Computed values

GGA-PBE predicts that W5Mo2 [C2/m] ((010) biaxial strain, ε = -1.6%) has a DOS within ~0.2 eV of E_F of 0.510 states/eV per atom, an E(ε) − E(0) of 12.81 meV/atom and an average in-plane stress (σ_xx + σ_yy)/2 (tensile > 0) of -8.316 GPa. PBE0@PBE gives Na4Mg2SeS3 [Fmm2] a calculated lowest direct band-gap energy E_dir of 4.314 eV. GGA-PBE gives HfWO5 [I4mm] (under an applied pressure of 6 GPa) a volume of 18.7 Å3/atom. GGA-PBEsol predicts that InAl2AsSb2 [Cm] has an enthalpy of formation of -0.17 eV per atom. MACE-MPA-0 (machine-learned potential) gives MoB-type tungsten monoboride ((001) biaxial strain, ε = +1.6%) a volume of 10.6 Å3/atom. As measured, unstrained WB (I41/amd) has a volume of 10.27 Å³/atom (diffraction). PET-OMat-S (machine-learned potential) gives Hg2Cd2S3Se [P3m1] (remark: without LO-TO splitting) an ω_max(Γ) of 270 cm⁻¹. GGA-PBEsol predicts that a two-dimensional structure of palladium bromide (PdBr2) (remark: without LO-TO splitting) has an ω_max(Γ) of 178 cm⁻¹. HSE06@PBE gives AlB5N6 [Cm] a calculated energy band gap of 6.07 eV. SevenNet-0 (machine-learned potential) predicts that Cd3HgTe4 [Pm] (-1.5% strain applied along the [010] axis) has a volume of 36.4 Å3/atom. GGA-PBEsol gives CsCl-type FeTi a volume of 12.4 Å3/atom. When it is measured, the volume is 13.18 Å³/atom (diffraction). HSE06@PBE gives In3GaO6 [R3] ((10-10) biaxial strain, ε = +1.6%) a calculated lowest direct band-gap energy E_dir of 2.789 eV. GGA-PBEsol predicts that barium manganite (BaMnO3) [P6_3cm] has a unit-cell parameter a of 9.833 angstrom, a length of lattice vector c of 4.892 angstrom, a theoretical density of 5.844 g cm⁻³, a mean nearest-neighbor separation of 2.072 angstrom and a shortest distance between manganese and a neighbouring atom of 1.895 angstrom. As measured, it has a = 9.847, c = 4.808 Å (diffraction). As measured, BaMnO3 (β, hexagonal, P63/mmc) has a density of 6.11 g/cm³ (X-ray density).